First-principles data

With HSE, we obtain for the (100) surface of Sr3Au2In7 (C2/m) (15.0 Å film) a calculated VBM–CBM gap of 0.00 eV.
Calculations on Ga6AlInAs7Sb (Cm) with GGA-PBEsol (remark: doubtful: the gap is so narrow that the bands may be inverted) yield an electron effective mass of 0.03 m₀.
With AM05, we obtain for CoNiAgAl3 (I4/mmm) an average DOS within approximately ±0.4 eV of the Fermi level of 0.503 states/eV per atom and a formation energy referenced to the P4/mmm phases of Co2AgAl3 and Ni2AgAl3 of 14.08 meV per atom.
Calculations on Au substituting for Si (site 1 of 3) in orthorhombic BaSi2 (Pnma) (1 in 32) with r²SCAN yield a net spin magnetization integrated over the cell of 1 Bohr magnetons and a highest spin magnetic moment among all atomic sites of 0.103 Bohr magnetons.
With GGA-PBEsol, we obtain for a neutral N_i center in trigonal Hf4ZrTiN6 (#143) (36-atom host supercell, chemical potentials taken from the elemental phases) a ΔE_f of 2.77 eV.
With optB86b-vdW, we obtain for a Sn_S center in 2H-TaS2 (#194) (1/16 substitution) (remark: doubtful: the average over energy may be far from the value at the Fermi level itself, and can even change the other way) an average DOS within approximately ±0.4 eV of the Fermi level of 0.501 states/eV per atom.
Calculations on tetragonal CaAu2GaAl (#119) with SevenNet-0 (machine-learned potential) yield a V/N of 21.0 Å^3/atom.
Calculations on monoclinic MgBi2 (#12) with r²SCAN yield an average DOS within approximately ±0.2 eV of the Fermi level of 0.375 states/eV per atom.
With GGA-PBEsol, we obtain for the (110) surface plane of tetragonal VWGeSi3 (#99) (slab thickness = 4.5 Å) an average DOS within approximately ±0.2 eV of the Fermi level of 0.758 states/eV per atom.
Calculations on tetragonal CdIn2SnP4 (#121) with TASK yield a directionally averaged hole effective mass (harmonic mean) of 0.241 m₀.
With HSE12s, we obtain for a sheet of Hf5S8Se2 a calculated maximum gap around the Fermi energy of 1.908 eV and a calculated electronic gap between occupied and empty levels of 1.908 eV.
With r²SCAN, we obtain for D1a MoNi4 a K_0 of 249 GPa.
Calculations on monoclinic Hf2SeS3 (#6) with r²SCAN+D3(BJ) yield a density of 6.297 g/cm³, an average nearest-neighbour interatomic distance of 2.558 Å, a unit-cell parameter a of 6.335 Å, a b-axis length of 3.665 Å, a unit cell dimension c of 12.27 Å and a lattice parameter β (conventional cell) of 99.89 deg.
Calculations on the (11-20) surface of MgLa2NbO6 (R-3) (8.6 Å film) with PBEsol+DMFT yield a calculated VBM–CBM gap of 0.00 eV.
With HSEsol, we obtain for a slab cut parallel to the (110) plane of Sc2CoGa (approximately 9 Å thick) (remark: not the ground state; doubtful) a vacuum work function of 3.77 eV.
Calculations on the (110) surface plane of tetragonal Ni3Fe (#123) (slab thickness = 7.0 Å) with HSE12s yield a calculated VBM–CBM gap of 0.00 eV.
With HSE06+D3(BJ), we obtain for trigonal Ga23GeSe12S12 (#157) (remark: doubtful) a calculated maximum gap around the Fermi energy of 0.775 eV.
Calculations on a Ti_W center in wolframite NiWO4 (1/4 substitution) with HSE12s (remark: not the ground state) yield a calculated electronic gap between occupied and empty levels of 2.656 eV, a net spin magnetization integrated over the cell of 10 Bohr magnetons and a highest spin magnetic moment among all atomic sites of 1.834 Bohr magnetons.
Calculations on tetragonal In2GaP2Sb (#119) with PET-MAD-S 1.6+D3(BJ) (machine-learned potential) yield a formation energy per atom of -0.27 eV per atom.
Calculations on a sheet of WMoO6 (Pm) (1 layer) with LDA yield a calculated VBM–CBM gap of 1.19 eV.
Calculations on monoclinic ZrTiS4 (#10) with BEEF-vdW yield a calculated direct band gap of 0.579 eV.
With GGA-PBEsol, we obtain for tetragonal BaTb2PdO5 (#127) a unit-cell parameter a of 6.505 Å, a unit cell dimension c of 5.837 Å, a density of 8.628 g/cm³, an average nearest-neighbour interatomic distance of 2.184 Å and a shortest interatomic contact of 1.985 Å. As measured, it has a = 6.575, c = 5.856 Å (diffraction).
Calculations on orthorhombic Mg2GaSbN4 (#31) with SG4 yield a calculated maximum gap around the Fermi energy of 1.306 eV and a calculated electronic gap between occupied and empty levels of 1.306 eV.
Calculations on the (101) surface plane of tetragonal Ag2HgI4 (#121) (slab thickness = 17.0 Å) with HSE yield an EA of 4.03 eV.